Computed values

At the r2SCAN+rVV10 level, Cs2Bi2SnS6 (C2/m) shows a mean atomic volume of 30.8 Å^3/atom.
In experiments on Dy2Co7B3 (P6/mmm), the volume is 11.73 Å³/atom (diffraction). According to DFT (r2SCAN), Dy2Co7B3 (P6/mmm) has a mean atomic volume of 11.4 Å^3/atom.